When AgGe2Te3 (C2/m) (Immm order) is calculated with mBEEF, the density of states within about 0.4 eV of the Fermi energy is 0.422 states/eV per atom.
Measurements on USb2 (P4/nmm) find an ordered moment of 1.9 μB (single crystal, for U, elastic neutron scattering). We ran PBEsol+SOC on USb2 (P4/nmm) and found that its density of states within about 0.4 eV of the Fermi energy is 1.638 states/eV per atom, its highest spin moment of any atom is 1.406 μB and its maximum absolute m_orb over all atomic sites is 2.444 μB.
As measured, unstrained RbCoF3 (phase not stated) has an ordered moment of 3 μB (for Co, 4.2 K). We ran r²SCAN on rubidium cobalt fluoride (RbCoF₃) (P4/mmm, tetragonal) (same cell size and shape as KCoF₃) and found that its density of states within about 0.4 eV of the Fermi energy is 0.695 states/eV per atom and its highest spin moment of any atom is 2.728 μB.
We ran PBEsol on V3SnO8 (P2) (+2.25% biaxial strain in the (100) plane, other dimensions held) and found that its density of states within about 0.4 eV of the Fermi energy is 0.452 states/eV per atom, its spin polarization ratio near the Fermi energy is 87.57 %, its highest spin moment of any atom is 1.197 μB, its energy relative to the unstrained structure is 14.03 meV per atom and its average in-plane normal stress (+ tensile, − compressive) is 9.880 GPa.
When NbPd₆Cu intermetallic (Cmmm, orthorhombic) (Cmmm ordered phase) is calculated with PBEsol, the density of states within about 0.4 eV of the Fermi energy is 0.790 states/eV per atom and the total energy with respect to the P4/mmm-ordered phase is 28.92 meV per atom.
When UPt₄B (uranium platinum boride) (P6/mmm, hexagonal) is calculated with HISS (remark: doubtful: the cells may be in different spin or electronic states, so their differences needn't come from the stated change), the density of states within about 0.4 eV of the Fermi energy is 0.269 states/eV per atom, the spin polarization ratio near the Fermi energy is 3.79 % and the highest spin moment of any atom is 2.024 μB.
When CuAgC8As6 (Cm) is calculated with r2SCAN+D3(BJ), the density of states within about 0.4 eV of the Fermi energy is 0.229 states/eV per atom.
When manganese monogermanide (MnGe) (P6/mmm, hexagonal) (nonmagnetic calculation) is calculated with r²SCAN, the density of states within about 0.4 eV of the Fermi energy is 1.415 states/eV per atom and the energy difference ΔE with respect to the ferromagnetically initialised state is 680.1 meV per Mn atom.
When Sn₃VS₇Se (P3m1, trigonal) is calculated with rVV10, the density of states within about 0.4 eV of the Fermi energy is 0.319 states/eV per atom, the spin polarization ratio near the Fermi energy is 70.81 % and the highest spin moment of any atom is 1.238 μB.
When Pt₂PdNi₄ intermetallic (R3m, rhombohedral) (FM state) is calculated with HSEsol, the density of states within about 0.4 eV of the Fermi energy is 0.306 states/eV per atom, the spin polarization ratio near the Fermi energy is -18.01 % and the highest spin moment of any atom is 1.246 μB.
When Hf₃Mo₄N₇ (hafnium molybdenum nitride) (C2/m, monoclinic) is calculated with vdW-DF2, the density of states within about 0.4 eV of the Fermi energy is 0.448 states/eV per atom.
We ran LDA on HfTiZr2Ni2Si6 (Cm) and found that its density of states within about 0.4 eV of the Fermi energy is 0.618 states/eV per atom.
When CaMnO2 (P4/mmm) (spins up-down-up-down) is calculated with optPBE-vdW, the density of states within about 0.4 eV of the Fermi energy is 0.266 states/eV per atom, the highest spin moment of any atom is 3.079 μB and the energy difference ΔE with respect to the FM-initialised solution is -31.76 meV per Mn atom.
When Li₂MnZrSe₄ (lithium manganese zirconium selenide) (P2/m, monoclinic) (nonmagnetic calculation) is calculated with SOGGA, the density of states within about 0.4 eV of the Fermi energy is 0.785 states/eV per atom.
When La₄AgZn₂Al intermetallic (C2/m, monoclinic) (R3̄m ordered phase) is calculated with r²SCAN, the density of states within about 0.4 eV of the Fermi energy is 0.859 states/eV per atom.
We ran HSE06 on Ta₄CoNi₃Si₄ (tantalum cobalt nickel silicide) (Pmm2, orthorhombic) and found that its density of states within about 0.4 eV of the Fermi energy is 0.311 states/eV per atom.
When Pb₃MoS₆Se₂ (C2/m, monoclinic) is calculated with PBEsol, the density of states within about 0.4 eV of the Fermi energy is 0.631 states/eV per atom.
We ran HSE06 on CrPt₅ intermetallic (Pm, monoclinic) (remark: doubtful: this method may have relaxed the cell to another structure than the given one) and found that its density of states within about 0.4 eV of the Fermi energy is 0.607 states/eV per atom and its highest spin moment of any atom is 3.472 μB.
When PdPtSe4 (Pca21) is calculated with r²SCAN, the density of states within about 0.4 eV of the Fermi energy is 0.611 states/eV per atom.
We ran PBEsol+U+SOC on La2Cu2S5 (P42/m) and found that its density of states within about 0.4 eV of the Fermi energy is 0.322 states/eV per atom.
When Ni5AgCu4Bi2 (Cm) is calculated with optB88-vdW, the density of states within about 0.4 eV of the Fermi energy is 0.597 states/eV per atom.
We ran vdW-DF-cx on Ta₁₀Si₆C (P3̄1m, trigonal) and found that its density of states within about 0.4 eV of the Fermi energy is 0.419 states/eV per atom.
When Ga₄Zn₂Ir₈MgLi (I4/mmm, tetragonal) is calculated with PBEsol, the density of states within about 0.4 eV of the Fermi energy is 0.475 states/eV per atom.
When 1T-chromium disulfide is calculated with OFR2, the density of states within about 0.4 eV of the Fermi energy is 0.600 states/eV per atom, the spin polarization ratio near the Fermi energy is 77.36 % and the highest spin moment of any atom is 2.459 μB.